Calculated properties

Compound; Symmetry; Method; Volume per atom [Å³/atom]; expt.
MgPt; Pm-3m, #221; r²SCAN; 15.4; -
Rb2Hg3Sn2S8; P21/c, #14; r2SCAN+rVV10; 29.3; -
SnF4; I41/a, #88; r²SCAN; 11.8; SnF4 (I4/mmm): volume 13.01 Å³/atom (diffraction)
Mg3Au4Zn7; C2/m; r²SCAN; 16.4; -
Sr2ScPt4Ge3; P-4m2; r²SCAN; 20.2; -
Ag8ZnGa2; C2/m, #12; r²SCAN; 16.7; -
Ra2BiFeO6; Fm-3m, #225; r2SCAN+U; 14.7; -
ZnMnN; R3m, #160; r²SCAN; 11.8; -
BaSrGaGe; Amm2; r²SCAN; 32.5; -
Ca2MgZn3; R-3m; r²SCAN; 21.5; -
RbHgClF2; P4/mmm, #123; r²SCAN; 22.1; -
Cs2HgNpCl6; Pmmn; r2SCAN+rVV10; 39.5; -